Calculated properties

DFT-PBEsol gives CdBi5 [P-62m, no. 189] (at 6 GPa) a unit-cell edge length a of 5.824 Å, a length of lattice vector c of 5.448 Å, a mass density of 12.01 g/cm3, an average nearest-neighbor distance ⟨d_NN⟩ of 3.254 Å and a mean Cd-site bond distance (CN = 12) of 3.323 Å.

PBE+U gives Li6TiV2F18 [C2, no. 5] a unit-cell edge length a of 14.78 Å, a b of 8.794 Å, a length of lattice vector c of 4.725 Å and a lattice angle β of the conventional cell of 90.90 deg.

DFT-PBE predicts that TaNbRu5Pt [Pmm2] has a unit-cell edge length a of 3.905 Å, a b of 3.913 Å, a length of lattice vector c of 7.799 Å, a mass density of 13.57 g/cm3, an average nearest-neighbor distance ⟨d_NN⟩ of 2.744 Å and a minimum distance from Ru to its nearest neighbors of 2.727 Å.

rev-vdW-DF2 predicts that TiMoTe4 [P-6m2, no. 187] (at 6 GPa) has a unit-cell edge length a of 3.527 Å, a length of lattice vector c of 13.10 Å, a mass density of 7.700 g/cm3, an average nearest-neighbor distance ⟨d_NN⟩ of 2.720 Å and a mean Te-site bond distance (CN = 3) of 2.720 Å.

DFT-PBEsol predicts that In4GaAlSb6 [Cm] (+1% uniaxial strain along [100]) has a unit-cell edge length a of 19.86 Å, a b of 4.509 Å, a length of lattice vector c of 9.036 Å, a mass density of 5.428 g/cm3, an average nearest-neighbor distance ⟨d_NN⟩ of 2.730 Å and a minimum distance from Al to its nearest neighbors of 2.681 Å.

In the lab, unstrained BiAlO3 (perovskite, R3c) shows a density of 8.201 g/cm³ (from unit-cell volume). In the lab, unstrained BiAlO3 (trigonal, R3c) shows a = 5.375, c = 13.393 Å. DFT-PBEsol predicts that rhombohedral BiAlO3 [R3c, no. 161] (under uniaxial strain of +2.4% in the [0001] direction) has a unit-cell edge length a of 5.360 Å, a length of lattice vector c of 13.62 Å, a mass density of 8.350 g/cm3, an average nearest-neighbor distance ⟨d_NN⟩ of 1.970 Å, a minimum distance from O to its nearest neighbors of 1.886 Å and an average lateral strain of -0.263 %.

DFT (LDA) predicts that V2TaNbSe8 [C2/m] has a unit-cell edge length a of 11.07 Å, a b of 6.629 Å, a length of lattice vector c of 6.323 Å, a mass density of 7.215 g/cm3, an average nearest-neighbor distance ⟨d_NN⟩ of 2.449 Å and a lattice angle β of the conventional cell of 90.41 deg.

PBE+U gives RbCoSn3O8 [Cm, no. 8] a unit-cell edge length a of 14.74 Å, a b of 3.185 Å, a length of lattice vector c of 10.41 Å and a lattice angle β of the conventional cell of 134.7 deg.

DFT-PBEsol gives NdFeNi4 [P-6m2, no. 187] a unit-cell edge length a of 4.886 Å, a length of lattice vector c of 3.896 Å, a mass density of 8.966 g/cm3, an average nearest-neighbor distance ⟨d_NN⟩ of 2.474 Å, a minimum distance from Fe to its nearest neighbors of 2.406 Å and a maximum first-shell bond length around iron of 2.406 Å.

DFT-PBE gives In3AsSb2 [Imm2, no. 44] (under uniaxial strain of +1.5% in the [100] direction) a unit-cell edge length a of 4.667 Å, a b of 13.77 Å, a length of lattice vector c of 6.408 Å, a mass density of 5.347 g/cm3, an average nearest-neighbor distance ⟨d_NN⟩ of 2.755 Å and a minimum distance from In to its nearest neighbors of 2.685 Å.

DFT-PBE predicts that HfTi2VO8 [Cm, no. 8] ((001) biaxial strain, ε = +3%) has a unit-cell edge length a of 12.81 Å, a b of 3.953 Å, a length of lattice vector c of 6.553 Å, a mass density of 4.752 g/cm3, an average nearest-neighbor distance ⟨d_NN⟩ of 1.900 Å and a minimum distance from Hf to its nearest neighbors of 2.011 Å.

DFT-PBE gives Ag2Ni3Sn2 [C2/m] (-1.5% uniaxial strain along [010]) a unit-cell edge length a of 12.10 Å, a b of 3.996 Å, a length of lattice vector c of 5.417 Å, a mass density of 8.497 g/cm3, an average nearest-neighbor distance ⟨d_NN⟩ of 2.597 Å and a minimum distance from Ag to its nearest neighbors of 2.664 Å.

DFT-PBE predicts that Sr3Ni2O5 [Immm] (-1.2% biaxial strain in the (100) plane) has a unit-cell edge length a of 3.609 Å, a b of 3.779 Å, a length of lattice vector c of 20.13 Å, a mass density of 5.568 g/cm3, an average nearest-neighbor distance ⟨d_NN⟩ of 2.091 Å and a minimum distance from Ni to its nearest neighbors of 1.889 Å.

DFT-PBEsol predicts that TiMoH [Amm2, no. 38] has a unit-cell edge length a of 4.132 Å, a b of 3.383 Å, a length of lattice vector c of 4.872 Å, a mass density of 7.063 g/cm3, an average nearest-neighbor distance ⟨d_NN⟩ of 1.915 Å and a minimum distance from H to its nearest neighbors of 1.797 Å.

Experiment gives AlH3 (R-3c) a = 4.449, c = 11.804 Å (powder) and a density of 1.48 g/cm³. DFT-PBEsol gives AlH3 [R-3c] a unit-cell edge length a of 4.334 Å, a length of lattice vector c of 11.77 Å, a mass density of 1.562 g/cm3, an average nearest-neighbor distance ⟨d_NN⟩ of 1.724 Å, a minimum distance from Al to its nearest neighbors of 1.724 Å and a maximum first-shell bond length around aluminum of 1.724 Å.

DFT-PBEsol gives Bi3Sb2Te5 [R-3m, no. 166] (under uniaxial strain of -1% in the [0001] direction) a unit-cell edge length a of 4.748 Å, a length of lattice vector c of 47.52 Å, a mass density of 8.101 g/cm3, an average nearest-neighbor distance ⟨d_NN⟩ of 3.156 Å, a minimum distance from Te to its nearest neighbors of 3.122 Å and a maximum first-shell bond length around tellurium of 3.204 Å.

DFT-r2SCAN predicts that Sr2ZrTiO6 [I4/m, no. 87] (under uniaxial strain of -1% in the [001] direction) has a unit-cell edge length a of 5.659 Å, a length of lattice vector c of 8.023 Å, a mass density of 5.304 g/cm3, an average nearest-neighbor distance ⟨d_NN⟩ of 2.100 Å, a minimum distance from Ti to its nearest neighbors of 1.946 Å and a maximum first-shell bond length around titanium of 1.969 Å.

DFT-PBEsol predicts that Zn3Al2Ge3N8 [Cmm2] (+1.5% biaxial strain in the (001) plane) has a unit-cell edge length a of 6.463 Å, a b of 6.466 Å, a length of lattice vector c of 8.726 Å, a mass density of 5.283 g/cm3, an average nearest-neighbor distance ⟨d_NN⟩ of 1.866 Å and a minimum distance from Al to its nearest neighbors of 1.801 Å.

DFT-PBE predicts that Ge2BiSb3Te8 [Cm, no. 8] (at 1.5 GPa) has a unit-cell edge length a of 26.42 Å, a b of 4.246 Å, a length of lattice vector c of 7.477 Å, a mass density of 6.927 g/cm3, an average nearest-neighbor distance ⟨d_NN⟩ of 2.975 Å and a minimum distance from Bi to its nearest neighbors of 3.049 Å.

DFT-PBEsol gives Si3Ge5 [Pm, no. 6] ((010) biaxial strain, ε = -1%) a unit-cell edge length a of 6.751 Å, a b of 3.969 Å, a length of lattice vector c of 12.81 Å, a mass density of 4.329 g/cm3, an average nearest-neighbor distance ⟨d_NN⟩ of 2.386 Å and a minimum distance from Si to its nearest neighbors of 2.341 Å.

DFT-r2SCAN gives Hf2Zr3TaN6 [P3m1] (-3% biaxial strain in the (0001) plane) a unit-cell edge length a of 3.033 Å, a length of lattice vector c of 16.73 Å, a mass density of 11.16 g/cm3, an average nearest-neighbor distance ⟨d_NN⟩ of 2.219 Å, a minimum distance from N to its nearest neighbors of 2.196 Å and a maximum first-shell bond length around nitrogen of 2.297 Å.

DFT-r2SCAN gives Sc4InN5 [R-3m] a unit-cell edge length a of 3.219 Å, a length of lattice vector c of 39.15 Å, a mass density of 5.170 g/cm3 and an average nearest-neighbor distance ⟨d_NN⟩ of 2.261 Å.

DFT (LDA) gives GeBiSbTe4 [I-4m2, no. 119] a unit-cell edge length a of 6.041 Å, a length of lattice vector c of 11.96 Å, a mass density of 6.954 g/cm3 and an average nearest-neighbor distance ⟨d_NN⟩ of 2.965 Å.

DFT-PBEsol gives NbNi [P4/nmm] (at 7.5 GPa) a unit-cell edge length a of 3.102 Å, a length of lattice vector c of 5.664 Å, a mass density of 9.239 g/cm3, an average nearest-neighbor distance ⟨d_NN⟩ of 2.538 Å and a mean Nb-site bond distance (CN = 14) of 2.828 Å.

PBE+D3(BJ) predicts that NiSbTe4 [P2/m] (+0.8% uniaxial strain along [100]) has a unit-cell edge length a of 5.301 Å, a b of 3.987 Å, a length of lattice vector c of 7.377 Å, a mass density of 7.366 g/cm3, an average nearest-neighbor distance ⟨d_NN⟩ of 2.698 Å and a minimum distance from Ni to its nearest neighbors of 2.627 Å.

DFT-PBEsol gives Fe2CoNi [Fm-3m, no. 225] a unit-cell edge length a of 5.623 Å, a mass density of 8.567 g/cm3, an average nearest-neighbor distance ⟨d_NN⟩ of 2.435 Å, a minimum distance from Fe to its nearest neighbors of 2.435 Å and a maximum first-shell bond length around iron of 2.435 Å.

DFT-r2SCAN predicts that Cs2SeBrF6 [Fm-3m, no. 225] has a unit-cell edge length a of 9.637 Å, a mass density of 3.998 g/cm3 and an average nearest-neighbor distance ⟨d_NN⟩ of 2.307 Å.

DFT-PBEsol predicts that zinc metastannate (ZnSnO3) [R32, no. 155] has a unit-cell edge length a of 5.278 Å, a length of lattice vector c of 14.22 Å, a mass density of 6.740 g/cm3 and an average nearest-neighbor distance ⟨d_NN⟩ of 2.033 Å.

Measurements on unstrained YNi2Al3 (HoNi2.6Ga2.4 type, P6/mmm) find a = 9.02, c = 4.07 Å. DFT-PBEsol predicts that YNi2Al3 [P6/mmm, no. 191] ((11-20) biaxial strain, ε = -3%) has a unit-cell edge length a of 8.791 Å, a length of lattice vector c of 3.913 Å, a mass density of 5.325 g/cm3, an average nearest-neighbor distance ⟨d_NN⟩ of 2.498 Å, a minimum distance from Ni to its nearest neighbors of 2.391 Å and a maximum first-shell bond length around nickel of 2.497 Å.

DFT-PBEsol predicts that GaAlB2N4 [P3m1] (-0.75% biaxial strain in the (0001) plane) has a unit-cell edge length a of 2.834 Å, a length of lattice vector c of 18.99 Å, a mass density of 4.384 g/cm3, an average nearest-neighbor distance ⟨d_NN⟩ of 1.671 Å, a minimum distance from B to its nearest neighbors of 1.511 Å and a maximum first-shell bond length around boron of 1.721 Å.

DFT-PBE predicts that SnGeSi [Cm, no. 8] ((100) biaxial strain, ε = +0.8%) has a unit-cell edge length a of 15.61 Å, a b of 4.199 Å, a length of lattice vector c of 10.16 Å, a mass density of 4.556 g/cm3, an average nearest-neighbor distance ⟨d_NN⟩ of 2.524 Å and a minimum distance from Sn to its nearest neighbors of 2.592 Å.

In the lab, NiFe (tetrataenite, P4/mmm) at ambient pressure shows a = 2.533, c = 3.582 Å (X-ray diffraction) and a density of 8.28 g/cm³. DFT-PBE predicts that L10 NiFe [P4/mmm] (at 20 GPa) has a unit-cell edge length a of 2.437 Å, a length of lattice vector c of 3.504 Å, a mass density of 9.136 g/cm3, an average nearest-neighbor distance ⟨d_NN⟩ of 2.437 Å, a minimum distance from Fe to its nearest neighbors of 2.437 Å and a maximum first-shell bond length around iron of 2.458 Å.